First-principles data

CrYKO4 [Pbcm, orthorhombic]
functional: PBE+U
a-axis length: 12.59 Å
b lattice parameter: 5.518 Å
c: 5.412 Å

calcium hydride bromide (CaHBr) [P4/nmm, tetragonal], +2% biaxial strain in the (001) plane, other dimensions held
functional: PBE+D3(BJ)
average nearest-neighbor distance: 2.563 Å
min. Ca–1NN distance: 2.322 Å
maximum first-shell Ca–neighbour separation r_max: 2.322 Å

lanthanum gallium oxide (LaGaO3) [I4/mcm, tetragonal]
functional: DFT (PBEsol)
volume per atom: 11.6 Å³/atom
measured: LaGaO3 (Pnma): volume = 11.74 Å³/atom (diffraction)

Ni6PtFe [P4/mmm, tetragonal], +2% uniaxial strain along [100]
functional: MACE-MPA-0 (machine-learned potential)
volume per atom: 11.8 Å³/atom

B2 RhY [Pm-3m, cubic], at 4 GPa
functional: DFT (PBE)
a-axis length: 3.394 Å
mass per unit volume: 8.148 g/cm³
average nearest-neighbor distance: 2.939 Å
measured: RhY (Pm-3m) at ambient pressure: a = 3.409 Å

Pt2NbZr [Amm2, orthorhombic]
functional: DFT (LDA)
density of electronic states g(E) within roughly 0.2 eV on either side of the Fermi level: 0.584 states/eV per atom
mean carrier speed at the Fermi energy: 3.721 10⁵ m/s

Al6P2NAs3 [P31m, trigonal]
functional: HSE06+D3(BJ)
computed Eg^dir: 1.462 eV

zinc-blende indium monophosphide
functional: DFT (PBE)
volume per atom: 26.4 Å³/atom
measured: volume = 25.41 Å³/atom (diffraction)